chalcopyrite SnZnSb$_2$, ε_[001] = -0.8%, uniaxial by GGA-PBEsol -> volume 31 Å³ per atom
Ba2TiSnO6 (Pmm2), +1.6% uniaxial strain along [001] by r²SCAN -> volume 14 Å³ per atom
ordered Mg$_{0.5}$Zn$_{0.5}$O (P3m1, trigonal), P3m1-type order, 25% pairs of dissimilar atoms by rigid-ion Morse (force field) -> volume 12 Å³ per atom
ordered W$_{0.5}$Mo$_{0.5}$Se$_2$ (P$\bar{3}$m1, trigonal), ε_[11$\bar{2}$0] = -1.5%, uniaxial by GFN1-xTB (tight binding) -> volume 19 Å³ per atom
NiFe$_5$ (R$\bar{3}$m, rhombohedral), biaxially strained by +0.8% in the (11$\bar{2}$0) plane by MACE-MPA-0 (machine-learned potential) -> volume 14 Å³ per atom
Ni2AsBr (#115) by MACE-MPA-0 (machine-learned potential) -> volume 19 Å³ per atom
ZrBaS$_3$ (P6$_3$/mmc, hexagonal) by MACE-MPA-0 (machine-learned potential) -> volume 27 Å³ per atom
WCoNiPdSi8 (R3m) by r2SCAN+rVV10 -> volume 14 Å³ per atom
WNbC (P3m1, trigonal) by GGA-PBE -> volume 13 Å³ per atom
Hf$_2$CaPbO$_6$ (P4/mmm, tetragonal), at 3 gigapascals by PET-MAD-S 1.6 (machine-learned potential) -> volume 14 Å³ per atom
rock-salt HfN (Fm-3m) by r2SCAN+rVV10 -> volume 11 Å³ per atom [experiment: volume 11.53 Å³/atom (diffraction)]
YTaSe4 (P-6m2) by rev-vdW-DF2 -> volume 25 Å³ per atom